With HSE06@PBE, we obtain for a two-dimensional structure of As₂Se₃ (+1.6% uniaxial strain along the shortest lattice vector, other dimensions fixed) a computed band gap Eg of 2.3 eV. With GGA-PBE, we obtain for cubic ordered Mg₀.₇₅Zn₀.₂₅O (Pm3̄m) an average volume per atom of 10 Å³/atom. Calculations on anatase-type ZrO₂ with DFT-LDA (remark: without LO-TO splitting) yield a highest Γ-point phonon frequency of 634 cm⁻¹. In the lab, ZrO2 (monoclinic, P21/c) shows a highest zone-centre phonon of 757 cm⁻¹ (highest Raman-active mode, Raman spectroscopy). With GGA-PBE, we obtain for CuAu-type In₀.₅Ga₀.₅As an average volume per atom of 27 Å³/atom. Calculations on RbBF4 (Cmcm) with GGA-PBEsol yield an average volume per atom of 18 Å³/atom. Experimentally, RbBF4 (Pnma) has a volume of 15.61 Å³/atom (diffraction). With PET-OMAD-S (machine-learned potential), we obtain for Ga3AlAs4 (Pmm2) (-2% biaxial strain in the (100) plane) a frequency of the lowest Γ-point optical mode (negative values denote imaginary frequencies) of 65.21 cm⁻¹. With GGA-PBE, we obtain for trigonal CoNiTe₂ (P3̄m1) (P = 10 GPa) (remark: without LO-TO splitting) a highest Γ-point phonon frequency of 253 cm⁻¹. With GGA-PBEsol, we obtain for cubic Mn₃Sb (Pm3̄m) an average volume per atom of 13 Å³/atom. With GGA-PBEsol, we obtain for rhombohedral ordered Cd₀.₅Zn₀.₅Te (R3̄m) a mass per unit volume of 7.241 g cm⁻³, an avg. NN distance rNN of 2.883 angstrom, a lattice constant a of 4.107 angstrom, a cell length c of 20.39 angstrom and an average Cd-site bond length (6 nearest neighbors) of 2.991 angstrom. Calculations on hexagonal Sm (P6₃/mmc) with GGA-PBE yield a frequency of the lowest Γ-point optical mode (negative values denote imaginary frequencies) of 48.26 cm⁻¹. With GGA-PBE, we obtain for trigonal TiS₂ (P3̄m1) ((0001) biaxial strain, ε = +2%) (remark: doubtful) a D(E) averaged from about 0.2 eV below to about 0.2 eV above EF of 0.150 states/eV per atom. With GGA-PBEsol, we obtain for hexagonal HfB₂ (+1.6% uniaxial strain parallel to [0001]) (remark: without LO-TO splitting) a highest Γ-point phonon frequency of 838 cm⁻¹. With GGA-PBEsol, we obtain for tetragonal ordered Ga₀.₇₅Al₀.₂₅Sb₀.₅As₀.₅ (P4̄m2) an average volume per atom of 26 Å³/atom. Calculations on NiO (R-3m) with LAK yield a maximum local spin moment of 1.583 Bohr magnetons. Measurements on NiO (R-3m) find an ordered moment of 2 μB (rhombohedral, for Ni, neutron diffraction). Calculations on rhombohedral ordered GeS₀.₅Se₀.₅ (R3̄m) with DFT-LDA yield a frequency of the lowest Γ-point optical mode (negative values denote imaginary frequencies) of -101.1 cm⁻¹. Calculations on orthorhombic CoPt₂Ni (Cmmm) ((010) biaxial strain, ε = +1%) with PET-OMat-S (machine-learned potential) yield an elastic strain energy of 2.268 meV/atom and a mean in-plane stress (negative in compression) of 2.661 GPa. With PBE+D3(BJ), we obtain for gamma-GaSe an average volume per atom of 24 Å³/atom. Measurements on GaSe (P63/mmc) find a volume of 24.24 Å³/atom (diffraction). Calculations on SrCaZr2O6 (I-42m) with MS2 yield a formation enthalpy of -3.5 eV atom⁻¹. With WC, we obtain for Pd a D(E) averaged from about 0.2 eV below to about 0.2 eV above EF of 2.140 states/eV per atom and an average vF of 2.953 10⁵ m/s. Calculations on tetragonal In₅N₂Sb₃ (I4̄m2) with SevenNet-0 (machine-learned potential) (remark: doubtful: it relaxed to a cell whose proportions differ from the given one's by over 8%) yield a C44 of 4.16 GPa, a Hill-averaged Poisson ratio of 0.468, a polycrystalline longitudinal sound velocity of 3.172 km/s, a vt (polycrystal) of 0.776 km/s and a Debye characteristic temperature from elastic data of 88.08 K. With HSE06 hybrid DFT, we obtain for a two-dimensional structure of ordered W₀.₅Mo₀.₅S₂ (uniaxial strain εxx = +0.75%, x ∥ shortest lattice vector) a computed band gap Eg of 2.2 eV. With GGA-PBEsol, we obtain for tetragonal Sr₂GaPN₄ (P4mm) an average volume per atom of 13 Å³/atom. With GGA-PBEsol, we obtain for GeSi5 (P3m1) an average volume per atom of 21 Å³/atom. Calculations on tetragonal LaGdCuO₄ (I4mm) ((001) biaxial strain, ε = -0.75%) with GGA-PBE (remark: doubtful) yield a D(E) averaged from about 0.2 eV below to about 0.2 eV above EF of 0.112 states/eV per atom and a spin polarization around the Fermi energy of 8.12 %.